With GGA-PBE, we obtain for Nb2RuFe in P4/mmm a volume of 15.3 Å³/atom.

Calculations on CdTe with r2SCAN+D4 yield a volume of 34.8 Å³/atom. In experiments on it, the volume is 34.01 Å³/atom (diffraction).

With PBE+U, we obtain for Gd2Mn2O5 in Pbam, no. 55 a volume of 14.4 Å³/atom.

With GFN1-xTB (tight binding), we obtain for Ga3AlAs4 in P3m1 (+1.5% uniaxial strain along [0001]) a volume of 23.6 Å³/atom.